Computed values

Nb2Mo3 [C2/m], (001) surface, 13.7 Å film | r2SCAN | theoretical electronic band gap 0.00 eV
pyrite-type silicon diphosphide, (0 0 1) surface, 11.4-Å-thick slab | optB88-vdW | theoretical electronic band gap 0.00 eV; vs lab value: bulk SiP2 (phase not stated): band gap 2.0 eV
AlGaN$_{2}$ [R3m], (11-20) surface, 6.3-Å-thick slab | LDA | theoretical electronic band gap 1.99 eV
TaRuN [P4/nmm], (100) surface, 7.6 Å film | PBE | theoretical electronic band gap 0.00 eV
Ga$_{5}$As$_{4}$Sb [R3m], (11-20) surface, 8.3-Å-thick slab | PBE | theoretical electronic band gap 0.94 eV
Cd$_{4}$I$_{3}$Br$_{3}$Cl$_{2}$, sheet | PBE0@PBE | theoretical electronic band gap 4.40 eV
CsGeBrCl$_{2}$ [Cm] | SCAN | theoretical electronic band gap 1.62 eV
ilmenite NaSbO3 [R-3] | HSE06 | theoretical electronic band gap 4.65 eV; vs lab value: band gap 3.6 eV (ilmenite)
NiCoHfSi$_{2}$ [C2/m], (0 1 0) surface, 5.5-Å-thick slab | r2SCAN | theoretical electronic band gap 0.00 eV
rutile HfO2 [P42/mnm], (001) surface, 8.0 Å film | PBEsol | theoretical electronic band gap 3.24 eV; vs lab value: bulk HfO2 (phase not stated): band gap 5.65 eV (300 K)
wurtzite indium phosphide [P6$_{3}$mc], (10-10) surface, 7.1-Å-thick slab | HSE06@PBE | theoretical electronic band gap 1.90 eV; vs lab value: InP (P63mc): band gap 1.42 eV (nanostructure, 300 K, photoluminescence)
zirconium titanate [Pmc2$_{1}$], (1 1 0) surface, 7.2-Å-thick slab | PBE | theoretical electronic band gap 3.41 eV; vs lab value: bulk ZrTiO4 (alloy, Pbcn): band gap 3.65 eV (diffuse reflectance at room temperature)
PtCuSn2 [Pnnm], (010) surface, 10.5 Å film | LDA | theoretical electronic band gap 0.00 eV
C [R-3], (10-11) surface, 13.4 Å film, hydrogen-capped | HSE06@PBE | theoretical electronic band gap 3.68 eV; vs lab value: bulk C (diamond, Fd-3m): band gap 5.5 eV (bulk)
Hf$_{2}$SnBaO$_{6}$ [P4/mmm] | HSE06@PBE | theoretical electronic band gap 4.27 eV
ZrSn2Se6 [C2/m], sheet, 2 layers | HSE03 | theoretical electronic band gap 0.69 eV
SnGe$_{3}$SSe$_{3}$ [Pm] | rVV10 | theoretical electronic band gap 0.71 eV
hafnium ditelluride [P-3m1], sheet, 3L | PBE+D3(BJ) | theoretical electronic band gap 0.00 eV
β-TeO2 [Pbca], sheet, 2 layers | HSE06@PBE | theoretical electronic band gap 3.40 eV; vs lab value: TeO2 (Pbca): band gap 3.66 eV (nanostructure, 2 layers, scanning tunnelling spectroscopy)
Cu2InScO4 [P-3m1] | PBEsol | theoretical electronic band gap 0.73 eV
ZrHfSe$_{4}$ [C2/m] | HSE06@PBE | theoretical electronic band gap 1.20 eV
beta-Sn [I41/amd], (101) surface, 14.2 Å film | WC | theoretical electronic band gap 0.00 eV; vs lab value: bulk Sn (I41/amd): band gap 0 eV (a metal, no gap)
NiCo$_{2}$Si$_{6}$ [Immm], (0 0 1) surface, 16.8-Å-thick slab | WC | theoretical electronic band gap 0.00 eV
Janus SnSSe, sheet, layer number N = 1 | PBE0@PBE | theoretical electronic band gap 2.31 eV; vs lab value: SnSSe (alloy, P-3m1): band gap 1.59 eV (nanostructure, diffuse reflectance)